Computed values

Calculations on ZrV6Mn2 (C2/m) with r²SCAN yield a bulk modulus of 191 GPa. Calculations on La2SeH4 (R-3m) with PBEsol yield a lattice constant a of 4.005 Å, a lattice constant c of 22.28 Å, a density of 5.807 g/cm³ and a mean distance to the nearest neighbour of 2.447 Å. In experiments on it, a = 4.054, c = 22.609 Å (powder, 310 K, in situ neutron diffraction). With HSE12s, we obtain for yttrium dicarbide (C2/c, no. 15) a computed band gap of 0.00 eV. As measured, YC2 (I4/mmm) has a band gap of 0 eV (a metal, no gap). Calculations on RuN3O3Cl (P6_3mc, no. 186) with r2SCAN+D3(BJ) yield a volume of 17.3 Å³/atom.